First-principles data

We ran r2SCAN meta-GGA on the beta-Y₂Si₂O₇(110) surface (5.4 Å thick) and found that its E_vac − E_CBM is 2.03 eV.
Experimentally, undoped ZnGeN2 (orthorhombic, Pna21) has a band gap of 3.3 eV (direct). We ran r2SCAN meta-GGA on a neutral missing Zn atom (VZn) in ZnGeN₂ (space group R3̄m) (28-atom supercell) (remark: doubtful: the moment doesn't fit the electron count, so bands are partly filled on this k-mesh) and found that its calculated largest E_g near the Fermi energy is 1.711 eV and its calculated highest occupied to lowest unoccupied eigenvalue gap is 0.000 eV.
When TiTaW2 (space group Pmmm) is calculated with DFT (PBEsol), the average DOS within approximately ±0.4 eV of the Fermi level is 1.044 states/eV per atom.
When the TiNiSi₂(100) surface (space group Pmn2₁) (3.8 Å thick) is calculated with DFT-LDA, the workfunction is 4.74 eV.
When S-site Cl (ClS) (next to 4 Mo) in Mo₆SbS₈ (space group R3̄) (with 12.5% chlorine) is calculated with DFT (PBEsol), the a-axis lattice constant is 9.184 Å, the lattice constant c is 11.10 Å, the doped-site bond distance d_avg, averaged over the 4 nearest neighbours is 2.519 Å and the volume change per atom is 2.749 %.
When the CsHClF(010) surface (space group Ima2) (6.9 Å thick) is calculated with LAK, the calculated energy band gap is 5.79 eV.
When K2ZnS2O6 (space group R-3m) is calculated with PW91, the electron effective mass m* is 0.54 m0.
When the MnFePtGa(110) surface (space group F4̄3m) (6.3 Å thick) is calculated with DFT (PBE), the γ_surf is 1.61 J m-2.
When a 2D sheet of W₂SSe₃ (space group C2/m) (layer count 1) is calculated with DFT-LDA (remark: doubtful), the E_vac − E_CBM is 3.95 eV.
When a neutral missing Bi atom (VBi) (site 3 of 3) in a sheet of Bi₃SbS₆ (30-atom supercell, referenced to the pure elements) is calculated with DFT (PBE), the formation enthalpy is 2.80 eV.
We ran DFT (PBEsol) on the (110) surface of NiAgCu2 (space group P4mm) (3.8 Å film) and found that its γ_surf is 1.68 J m-2.
When the ScAu₃(0001) surface (space group P6₃/mmc) (4.8 Å thick) is calculated with PET-OMat-S (machine-learned potential), the γ_surf is 0.91 J m-2.
When the TaSi₃C₄(112̄0) surface (space group P3m1) (4.7 Å thick) is calculated with r2SCAN meta-GGA, the average DOS within approximately ±0.2 eV of the Fermi level is 0.175 states/eV per atom.
We ran DFT-LDA on a 2D sheet of TaSnS₂Se₂ (space group Pm) (layer count 1) and found that its average DOS within approximately ±0.2 eV of the Fermi level is 0.432 states/eV per atom.
When a neutral missing Ge atom (VGe) (site 3 of 5) in SiGe₅N₈ (space group Pm) (28-atom supercell, referenced to the pure elements) is calculated with r2SCAN meta-GGA (remark: doubtful: it includes the strain energy of another functional's geometry), the formation enthalpy is 9.29 eV.
When C-site N (NC) in Hf₂CSn MAX phase (with 12.5% nitrogen) is calculated with rSCAN, the average DOS within approximately ±0.4 eV of the Fermi level is 0.335 states/eV per atom.
In the lab, HfO2 (Pbca) shows a = 5.06, b = 10.017, c = 5.228 Å (diffraction, on the paper's own axes). In the lab, HfO2 (phase not stated) shows a density of 10.108 g/cm³ (X-ray diffraction). We ran r2SCAN meta-GGA on HfO2 (space group Pbca) and found that its a-axis lattice constant is 5.138 Å, its b lattice parameter is 5.269 Å, its lattice constant c is 10.10 Å, its density ρ is 10.23 g/cm3, its average nearest-neighbor distance is 2.084 Å and its shortest interatomic contact is 2.043 Å.
We ran r2SCAN meta-GGA on MnCoFe3Ni3 (space group P-4m2) and found that its average DOS within approximately ±0.4 eV of the Fermi level is 0.781 states/eV per atom, its spin polarization ratio near the Fermi energy is -59.38 % and its maximum local spin moment is 3.412 μ_B.
Experimentally, undoped SiC (6H, P63mc) has a band gap of 3.0 eV (indirect). We ran DFT (PBE) on a neutral missing C atom (VC) (site 1 of 3) in 6H-SiC (48-atom supercell) and found that its calculated largest E_g near the Fermi energy is 0.824 eV and its calculated highest occupied to lowest unoccupied eigenvalue gap is 0.279 eV.
We ran HSE06 hybrid DFT on the MgZnSe₂(101̄0) surface (space group P6₃mc) (3.5 Å thick) and found that its calculated energy band gap is 3.60 eV.
When a neutral missing W atom (VW) in NbWS₄ (space group P6̄m2) (24-atom supercell) is calculated with PBE+D3(BJ), the average outward relaxation of the first-neighbor shell around the defect is 0.037 Å and the greatest distance moved by any host atom is 0.083 Å.
When the Cd₂HgS₂Se(112̄0) surface (space group P3m1) (8.5 Å thick) is calculated with RPBE, the E_vac − E_VBM is 5.57 eV.
When CoNi2Si6 (space group Immm) is calculated with DFT (PBEsol), the formation energy is -0.53 eV atom⁻¹.
When Y₂ScAlO₆ (space group R3) is calculated with GW (G0W0 from PBE), the calculated energy band gap is 6.57 eV.
When a neutral Lu vacancy in LuAsO4 (space group I41/amd) (48-atom cell, from the pure elements) is calculated with r2SCAN+rVV10 (remark: doubtful: it includes the strain energy of another functional's geometry), the formation enthalpy is 17.56 eV.
We ran rev-vdW-DF2 on Cd substituting for In in InAlBAs3 (space group P3m1) (1 in 4) and found that its average DOS within approximately ±0.4 eV of the Fermi level is 0.108 states/eV per atom.
Measurements on undoped ZnSe0.5Te0.5 (alloy, F-43m) find a band gap of 2.3 eV. We ran HSE06@PBE on a neutral Se vacancy in Zn2SeTe (space group P-4m2) (32-atom cell) and found that its calculated largest E_g near the Fermi energy is 2.301 eV and its calculated highest occupied to lowest unoccupied eigenvalue gap is 2.301 eV.
When a neutral Sc vacancy (site 2 of 5) in ScZr (space group P3m1) (40-atom cell, Sc-rich) is calculated with DFT (PBE), the formation enthalpy is 2.28 eV.
When a neutral missing Ti atom (VTi) (next to 3 C and 3 N) in Ti₃CN₂ (space group P3̄m1) (24-atom supercell) is calculated with r2SCAN meta-GGA, the average DOS within approximately ±0.4 eV of the Fermi level is 0.230 states/eV per atom.
We ran r2SCAN meta-GGA on a neutral missing Pt atom (VPt) (site 3 of 3) in Pt₃NiSi₄ (space group Pm) (32-atom supercell, referenced to the pure elements) and found that its formation enthalpy is 1.75 eV.
Experimentally, GeO2 (rutile, P42/mnm) has a band gap of 4.68 eV. We ran PW91 on alpha-cristobalite GeO2 (space group P41212) and found that its calculated minimum vertical band gap is 3.100 eV.
We ran DFT (PBEsol) on the YGaO₃(001) surface (space group C2/m) (18.1 Å thick) and found that its E_vac − E_CBM is 5.02 eV.